{"formula": "a-In–Ga–Zn–O with cation ratio In:Ga:Zn = 2:3:1", "case": "O atom (bonded to 1 In, 1 Ga and 1 Zn; 3.43 Å from the defect) at an O vacancy with one H 2.0 Å away (charge -1; as H on metal; the missing O was bonded to 1 In and 2 Ga; the metals nearest to the vacant site are In at 1.5 Å, Ga at 2.0 Å, Ga at 2.6 Å, Zn at 3.3 Å and Ga at 3.4 Å)", "xc": "r2SCAN meta-GGA", "remark": "not checked against measurements; a learned potential made the glass; it may ionize in a larger cell; metals trap two of the electrons, and in HSE06 such forms are almost never as stable as charge +1; without the cell's charged background, about 0.2 eV higher per unit of positive charge; with the core hole its sign may differ", "initial-state O 1s binding-energy shift (relative to its element's mean in the defect-free film) [eV]": -0.58, "initial-state O 1s binding-energy shift (relative to the same atom without the defect) [eV]": -0.02}
{"formula": "bare GaSb(110)", "case": "etch step (*F)2GaF2 → the surface without it + GaF3(g) (GaF3 leaving; once the site has reacted with 3 F2), 1.58 nm² cell", "xc": "HSE06-D3(BJ)//r2SCAN+rVV10", "remark": "not checked against measurements; its electronic state is in doubt; other bonds change too", "reaction energy (to the separated products) [eV]": 1.34}
{"formula": "initially bare Si(111), with adatoms and rest atoms (2×2), then modified (added H: 15.6 per nm²)", "case": "recoil ejection of SiH3 from the surface, kick along the outward normal to the group SiH3 as a whole, which has 1 Si-Si bond to the surface and whose Si lies 0.73 Å below the highest atom, 1.54 nm² cell at 0 K, one trajectory after a recoil of 3.928 eV", "xc": "r2SCAN molecular dynamics", "force pulling the SiH3 back (at 12.38 fs) [eV/Å]": 2.07, "force pulling the SiH3 back (at 22.9 fs) [eV/Å]": 2.00, "force pulling the SiH3 back (at 38.3 fs) [eV/Å]": 1.70, "force pulling the SiH3 back (at 60.3 fs) [eV/Å]": 0.98, "force pulling the SiH3 back (at 93.3 fs) [eV/Å]": 0.41}
{"formula": "the aqueous conversion of [Zr(HPO4)2(OH)(H2O)2]⁻ (pentagonal bipyramidal, singlet, ligand bound by 4 phosphoryl O, protonated at phosphoryl O ×2) to [Zr(HPO4)(H2PO4)(OH)2(H2O)]⁻ (octahedral, singlet, ligand bound by 3 phosphoryl O, protonated at phosphoryl O ×3)", "case": "balanced by liquid water; ligand, in any protonation state: phosphate", "xc": "PBE0-D3(BJ)/SMD//B3LYP-D4 with no outer waters", "remark": "not checked against measurements", "standard Gibbs energy change at 25 °C [kJ/mol]": -2.7}
{"formula": "4H-silicon carbide", "sg": "#186", "case": "Si-site Al neighboring antisite Si on the C sublattice (AlSi–SiC), in its lowest form at each charge", "xc": "r2SCAN meta-GGA", "remark": "not checked against measurements", "transition level above valence band (+1/0) [eV]": 0.39, "pressure coefficient of the transition level's height above the valence band (+1/0) [meV/GPa]": 12, "pressure coefficient of the transition level's depth below the conduction band (+1/0) [meV/GPa]": -9}
{"formula": "W (tungsten)", "sg": "#229", "case": "ordered alloy with tantalum at a site fraction x = 1/16 on the tungsten sublattice, neutral W15Ta cell of symmetry Pm-3m, in tension along [100], other stresses relaxed", "xc": "RPBE", "true tensile stress (at 1% tensile strain) [GPa]": 3.90, "true tensile stress (at 2.5% tensile strain) [GPa]": 9.20, "true tensile stress (at 5% tensile strain) [GPa]": 16.4, "true tensile stress (at 7.5% tensile strain) [GPa]": 21.9, "true tensile stress (at 10% tensile strain) [GPa]": 25.5, "true tensile stress (at 12.5% tensile strain) [GPa]": 27.0}
{"formula": "α-Al2O3", "sg": "R-3c", "case": "C on Al's site next to C on O's site, in its lowest form at each charge", "xc": "HSE06 hybrid DFT", "remark": "not checked against measurements", "transition level above the valence band top at a hydrostatic volume change of -1.5% (-1/-3) [eV]": 5.890, "transition level above the valence band top at a hydrostatic volume change of +1.5% (-1/-3) [eV]": 5.598, "transition level above the valence band top at -2% biaxial strain in the (001) plane (-1/-3) [eV]": 6.145, "transition level above the valence band top at +2% biaxial strain in the (001) plane (-1/-3) [eV]": 5.116, "transition level above the valence band top at -1% strain under uniaxial stress along [100] in the most favourable orientation (-1/-3) [eV]": 5.777, "transition level above the valence band top at +1% strain under uniaxial stress along [100] in the most favourable orientation (-1/-3) [eV]": 5.608}
{"formula": "a-In–Ga–Zn–O with cation ratio In:Ga:Zn = 2:1:3", "case": "O atom (bonded to 1 In and 3 Zn; 2.68 Å from the defect) at interstitial H (charge -1; as a hydroxyl; nearest metals Zn at 2.3 Å, Zn at 2.4 Å, Zn at 2.5 Å, Zn at 2.6 Å and In at 2.8 Å)", "xc": "HSE06 on r2SCAN geometries", "remark": "such values missed their lab check; a learned potential made the glass; metals trap two of the electrons, and in HSE06 such forms are almost never as stable as charge +1; includes a lasting rearrangement of the glass", "quadrupole coupling C_Q of ¹⁷O [MHz]": -1.33}
{"formula": "Si0.5Ge0.5(100), with OH on each dimer's Si and H on its Ge, on alternate sides of the row", "case": "band of the bend of GeH bonded to Ge and two Si (2 modes per cell) at the reacting site before the step O-H* + MoO2Cl2 → O-MoO2Cl* + HCl, 1.2 nm² cell", "xc": "DFT (PBEsol)", "remark": "not checked against measurements; one random arrangement of the alloy; rough, from few k-points", "infrared intensity (per cell, summed over both in-plane directions) [km/mol]": 820}
{"formula": "CoAl (cobalt aluminide)", "sg": "#221", "case": "under a constant hydrostatic pressure of 4 GPa", "xc": "DFT (PBEsol)", "lattice constant a [Å]": 2.805, "expt.": "CoAl (Pm-3m) at ambient pressure: a = 2.86 Å"}
{"formula": "GaAs (gallium arsenide)", "sg": "#216", "case": "substitutional C on the Ga site at the Ga-core vacancy-type Frank partial, Burgers vector 1/3⟨111⟩, line along ⟨110⟩, fault plane (111), lowest core structure found, one defect per 16.0 Å of line", "xc": "HSE06 on r2SCAN geometries", "remark": "the same calculation in r2SCAN missed its lab check in Si; includes the potential of a charged line, which depends on the cell", "binding energy to the dislocation (positive if they attract, Fermi level 0.1 eV above the valence band) [eV]": 1.43, "binding energy to the dislocation (positive if they attract, Fermi level 1.22 eV above the valence band) [eV]": 2.78}
{"formula": "the reaction SiH2I2* → SiH2I* + I* on Si-terminated Mo3Si(110) precovered with 7.4 Br per nm²", "case": "1.35 nm² cell", "xc": "harmonic transition-state theory on RPBE//rev-vdW-DF2", "remark": "the layer rearranges into a higher form than its reference, and a lower one may exist; any barrier to entering the layer is left out", "log10 of the reaction probability per collision from the gas (300 °C, if the layer doesn't block it)": -33.0}
{"formula": "bimolecular gas-phase exchange TiI4 + GeH4 → TiHI3 + GeH3I", "xc": "transition-state theory with Eckart tunneling on ωB97M-V//ωB97X-D3(BJ)", "remark": "not checked against measurements", "log10 of the reaction probability per collision (100 °C, high-pressure limit)": -20.9, "log10 of the reaction probability per collision (200 °C, high-pressure limit)": -17.2, "log10 of the reaction probability per collision (300 °C, high-pressure limit)": -14.7, "log10 of the reaction probability per collision (400 °C, high-pressure limit)": -12.9}
{"formula": "zero-bias MIM junction of FE Hf0.5Zr0.5O2(001) (Pca2_1) with W(110) on both sides", "case": "8 cation planes thick, ordered alloy, bcc W strained to fit the film, abrupt single-domain model, polarization counted from cubic fluorite, with 1/2 H added for each outermost cation at its top interface, at the top electrode", "xc": "PBEsol with a finer k-mesh on r2SCAN+rVV10 geometries", "remark": "the same calculation in r2SCAN+rVV10 missed its lab check; includes any change in the interface's bonding", "change in the electron barrier on polarization switching (pointing away from the electrode minus toward it) [eV]": -0.09}
{"formula": "monoclinic hafnium oxide", "sg": "#14", "case": "Hf-site Ti neighboring H at an interstitial site (Ti_Hf–H_i), net spin 0 μB at charge +1 and 1 μB at charge 0, in a metastable form at charge +1", "xc": "HISS", "remark": "such values missed their lab check", "relaxation energy (charge +1, from the geometry of charge 0) [eV]": 1.11, "Huang Rhys factor (charge +1, from the geometry of charge 0)": 20, "effective phonon energy (charge +1, along the +1/0 configuration coordinate) [meV]": 51, "relaxation energy (charge 0, from the geometry of charge +1) [eV]": 1.16, "Huang Rhys factor (charge 0, from the geometry of charge +1)": 22, "effective phonon energy (charge 0, along the +1/0 configuration coordinate) [meV]": 48}
{"formula": "bare iridium (111) substrate", "case": "band of the rock of CH2 bonded to C and Zn (mixed with the rock of CH3 bonded to C; one mode per cell) at the reacting site after the step ZnEt2 → ZnEt* + Et*, 1.0 nm² cell", "xc": "DFT (PBEsol)", "remark": "not checked against measurements; the product may have lower forms", "infrared intensity (per cell, field normal to the surface) [km/mol]": 0.2}
{"formula": "overall reaction MoF6(g) + 3 SiH4(g) → Mo(s) + 3 SiF2(g) + 6 H2(g)", "xc": "r2SCAN+rVV10//rev-vdW-DF2", "remark": "this method missed its lab check, putting depositions too far uphill", "electronic reaction energy [eV]": -1.03, "reaction free energy with each gas at 1 bar (200 °C) [eV]": -4.57, "reaction free energy with each gas at 1 bar (300 °C) [eV]": -5.24, "reaction free energy with each gas at 1 bar (400 °C) [eV]": -5.92}
{"formula": "an isolated pair of neutral Lu and Ta atoms", "case": "lowest electronic state found, head-on collision, by centre-of-mass energy", "xc": "scalar-relativistic LDA", "remark": "not checked against measurements", "distance of closest approach (at 300 eV) [Å]": 0.965, "distance of closest approach (at 1000 eV) [Å]": 0.747, "distance of closest approach (at 3000 eV) [Å]": 0.570}
{"formula": "(0001) face of β-Si3N4 bearing 6.0 NH2 and 6.0 NH per 100 Å²", "case": "reaction N-H* + N-Ga(NH2)2* → (N)2Ga(NH2)* + NH3 (condensation; following N-H* + GaMe3 → N-GaMe2* + CH4 and then N-GaMe2* + NH3 → N-GaMe(NH2)* + CH4 and then N-GaMe(NH2)* + NH3 → N-Ga(NH2)2* + CH4; the grafted Ga is bonded to one N and one NH2 of the surface), 1.50 nm² cell", "xc": "r2SCAN+rVV10", "zero-point correction to the reaction energy (to the separated products) [eV]": -0.11}
{"formula": "dehydrated a-SiO2 (strained, exposed Si sites, 1.4 free OH nm⁻²)", "case": "surface Si atom (bonded to 4 O, and to C of the adsorbate; 1.4 Å below the adsorbate-free surface's top heavy atom) beside intact adsorbed HfCp2Me2, coverage 0.69 per nm²", "xc": "PBEsol ΔSCF on r2SCAN+rVV10 geometries", "remark": "its lab check passed, but had no case like this; one small patch, and a learned potential made the glass; the surface is metastable, as it has a lower form; partly dissociated, with a bond stretched by over 18%; at best metastable, as a reacted form is lower", "core-level Si 2p3/2 binding energy (from the vacuum level of the adsorbate-free surface, calibrated to one measured line) [eV]": 108.32, "core-level Si 2p3/2 binding-energy shift (relative to the substrate's own line) [eV]": -0.25}
{"formula": "gaseous W(C5H4tBu)2Cl2", "case": "from the crystal with space group P21, hypothetical packing copied from the Mo analogue", "xc": "rev-vdW-DF2", "dipole moment [D]": 6.47, "lowest harmonic wavenumber [cm-1]": 36, "mean W-Cl bond length [Å]": 2.457, "mean W-C bond length [Å]": 2.320}
{"formula": "diamond-cubic Ge", "sg": "Fd-3m", "case": "As on Ge's site next to a vacancy of Ge, at the measured lattice, charge -2, spin 1/2, about Cs symmetry, nucleus: Ge with 4 Ge at 2.45 to 2.49 Å, 4.32 Å from the atom with the most spin, mean of 2 alike", "xc": "r2SCAN on HSE06 geometries", "remark": "probably depends on the cell's size; sensitive to the k-mesh; the isotropic part lacks core polarization", "isotropic ⁷³Ge hyperfine coupling a [MHz]": -9.82, "axial ⁷³Ge hyperfine coupling b (A∥ = a + 2b) [MHz]": -2.14}
{"formula": "SiO2 on 4H-SiC(0001) and (000-1)", "case": "added N atom (bonded to 3 Si at 1.77 to 1.78 Å; 0.9 Å into the 4H-SiC from the interface at the C face (000-1) of 4H-SiC) at a C dangling bond (backed by three Si) with N in place of the C (charge 0; 0.9 Å into the 4H-SiC from the interface at the C face (000-1) of 4H-SiC) in a stack", "xc": "r2SCAN ΔSCF on HSE06 geometries", "remark": "atoms' shifts narrowly missed their lab check; one small model of the interface", "core-level N 1s binding energy (from the valence band maximum of 4H-SiC, calibrated to one measured line) [eV]": 396.41}
{"formula": "a-In–Ga–Zn–O with cation ratio In:Ga:Zn = 1:3:6", "case": "In atom (bonded to 6 O; 3.61 Å from the defect) at an O vacancy (charge +2; the missing O was bonded to 1 Ga and 3 Zn; nearest metals Zn at 1.7 Å, Ga at 2.3 Å, Ga at 2.6 Å, Zn at 2.8 Å and Zn at 2.8 Å)", "xc": "r2SCAN meta-GGA", "remark": "such values missed their lab check, which had only other elements; a learned potential made the glass; includes a lasting rearrangement of the glass", "quadrupole coupling C_Q of ¹¹⁵In [MHz]": 234, "field-gradient asymmetry η": 0.52}
{"formula": "Aurivillius-phase SrBi2Ta2O9", "sg": "Cmc21", "case": "Be on Bi's site", "xc": "HSE06 hybrid DFT", "remark": "the host's gap is unsure; not checked against measurements", "transition level above valence band (+3/-1) [eV]": 1.20, "transition level below conduction band (+3/-1) [eV]": 2.56}
{"formula": "SiHI2 on Ni/Si-terminated NiSi(111) + 1.9 dmap/nm² precoverage", "case": "1.54 nm² cell, dmap: 1-dimethylamino-2-propoxide", "xc": "rev-vdW-DF2", "remark": "the layer has a lower arrangement that the search missed", "net Bader charge on the adsorbate [e]": -0.43, "work function change on adsorption [eV]": 0.59, "highest harmonic wavenumber of the adsorbate [cm-1]": 2120}
{"formula": "hydroxylated m-ZrO2(-111) slab with 4.5 bridge-bonded OH per nm² of surface", "case": "C atom (bonded to 3 H and C; C-C 1.52 Å) of intact adsorbed GaEt3, coverage 0.75 per nm²", "xc": "r2SCAN+rVV10", "remark": "a bond of the surface opens", "shortest bond length C-H [Å]": 1.09, "longest bond length C-H [Å]": 1.10, "height above the adsorbate-free surface's top heavy atom [Å]": 2.0}
{"formula": "a-ZrO2/a-Al2O3 stack", "case": "O atom (bonded to 2 Al at 1.74 Å and 1 Zr at 2.50 Å; 1.7 Å from the defect's centre; 1.8 Å into the amorphous Al2O3 from the interface) at an O vacancy (charge +2; 3.0 Å into the amorphous Al2O3 from the interface) in a stack", "xc": "PBEsol ΔSCF on HSE06 geometries", "remark": "atoms' shifts narrowly missed their lab check; one small model of the interface; includes a wider rearrangement of the stack", "core-level O 1s binding-energy shift (relative to the same atom without the defect) [eV]": 0.33, "initial-state part of the O 1s shift (relative to the same atom without the defect) [eV]": 0.43, "final-state (screening) part of the O 1s shift (relative to the same atom without the defect) [eV]": -0.10}
{"formula": "indium zinc oxide (amorphous, 5 In per 1 Zn)", "case": "O atom (bonded to 3 In and 1 Zn; 3.04 Å from the defect) at an O vacancy holding two H (charge +2; as one H on metal and a hydroxyl; the missing O was bonded to 2 In and 1 Zn; nearest metals Zn at 1.9 Å, In at 2.3 Å, In at 2.5 Å, Zn at 2.7 Å and In at 3.4 Å)", "xc": "r2SCAN meta-GGA", "remark": "not checked against measurements; a learned potential made the glass; without the cell's charged background, about 0.2 eV higher per unit of positive charge; with the core hole its sign may differ", "initial-state O 1s binding-energy shift (relative to its element's mean in the defect-free film) [eV]": -0.16, "initial-state O 1s binding-energy shift (relative to the same atom without the defect) [eV]": 0.31}
{"formula": "w-aluminum nitride", "case": "N-site Sb (SbN), net spin 0 μB at charge 0 and 1 μB at charge -1", "xc": "r2SCAN meta-GGA", "remark": "one charge would lose its carrier to a band; this method missed its lab check", "transition level above valence band (0/-1) [eV]": 4.91, "transition level below conduction band (0/-1) [eV]": -0.01}
{"formula": "Cu (copper)", "sg": "#225", "case": "ruthenium atoms randomly occupying copper lattice sites, 5.8 per 100 lattice sites, atoms at rest, averaged over directions", "xc": "LDA + Kubo-Greenwood on PBEsol geometries", "residual resistivity [μΩ cm]": 57.2, "residual resistivity per defect concentration [μΩ cm per % of sites]": 9.9}
{"formula": "TaN", "sg": "P-6m2", "case": "interstitial V", "xc": "r2SCAN meta-GGA", "remark": "not checked against measurements", "solution energy (against bulk V) [eV]": 9.63}